Simulation summary

When wurtzite gallium monophosphide (-0.8% uniaxial strain along [0001]) is calculated with GW (G0W0 from PBE), the theoretical energy band gap is 2.0 eV. Measurements on GaP (P63mc) find a band gap of 2.19 eV (nanostructure, film, 10 K, photoluminescence excitation).
We ran PET-MAD-S 1.6 (machine-learned potential) on alpha-tungsten silicide (-3.6% biaxial strain in the (001) plane) and found that its elastic strain energy is 58.43 meV/atom and its average in-plane stress (tensile positive) is -21.49 GPa.
We ran MACE-MPA-0 (machine-learned potential) on trigonal Ta6C2N (P312, trigonal) (-0.75% biaxial strain in the (0001) plane) and found that its elastic strain energy is 2.103 meV/atom and its average in-plane stress (tensile positive) is -3.284 GPa.
We ran rev-vdW-DF2 on hexagonal Ga2PCl (P-6m2, hexagonal) and found that its a is 3.858 angstrom, its c-axis length is 17.91 angstrom, its calculated density is 2.962 g cm⁻³ and its average distance from each atom to its closest neighbor is 2.476 angstrom.
We ran PBE on tetragonal yttrium nickel borocarbide (I4/mmm, tetragonal) (+2% biaxial strain in the (001) plane) and found that its a is 3.615 angstrom, its c-axis length is 10.18 angstrom, its calculated density is 5.992 g cm⁻³, its average distance from each atom to its closest neighbor is 1.870 angstrom, its distance from yttrium to the closest atom in its first coordination shell is 2.556 angstrom and its d_max from Y to its first coordination shell is 2.556 angstrom. In the lab, unstrained YNi2B2C (I4/mmm) shows a = 3.533 Å (298 K).
We ran LDA on trigonal Ge2SbGaTe5 (P3m1, trigonal) (+0.8% biaxial strain in the (0001) plane) and found that its N(E) within ~0.2 eV of EF is 0.277 states/eV per atom.
When tetragonal Sc2GaN3 (I4/mmm, tetragonal) (-2.4% uniaxial strain along [001]) is calculated with PET-OMat-S (machine-learned potential) (remark: without LO-TO splitting), the ω_max(Γ) is 699 cm-1.
When trigonal GeSiCSn (P3m1, trigonal) is calculated with PBEsol (remark: doubtful: it includes the strain energy of another functional's geometry), the enthalpy of formation is 0.4 eV/atom.